NbPd12Sn3 (P4/mmm, no. 123)
functional: r2SCAN meta-GGA
volume: 15.8 Å³/atom

Mo3Ir (Pm-3n)
functional: r2SCAN meta-GGA
volume: 15.3 Å³/atom

Er2(SO4)3 (Pbcn, no. 60)
functional: r2SCAN meta-GGA
volume: 15.8 Å³/atom
measured: volume 16.20 Å³/atom (diffraction)

Sc3Hf3FeAs2 (P-62m, no. 189)
functional: r2SCAN meta-GGA
volume: 19.7 Å³/atom

SrPbAc2O6 (R3, no. 146)
functional: r2SCAN meta-GGA
volume: 17.2 Å³/atom

SrCa2Sc6O12 (P-3)
functional: r2SCAN meta-GGA
volume: 12.1 Å³/atom

NaPuVF6 (P-31c, no. 163)
functional: r2SCAN+U
volume: 14.8 Å³/atom

Ca3ScTe4 (Cmmm, no. 65)
functional: r2SCAN+rVV10
volume: 29.8 Å³/atom